Computed values

Compound	Symmetry	Theory	Average volume per atom [Å³/atom]	measured
dysprosium gallium oxide Dy$_3$GaO$_6$	Cmc2$_1$, orthorhombic	HSE06	13.2	volume = 13.43 Å³/atom (diffraction)
scandium selenide Sc$_3$Se	Pnma, orthorhombic	r2SCAN	21.9	-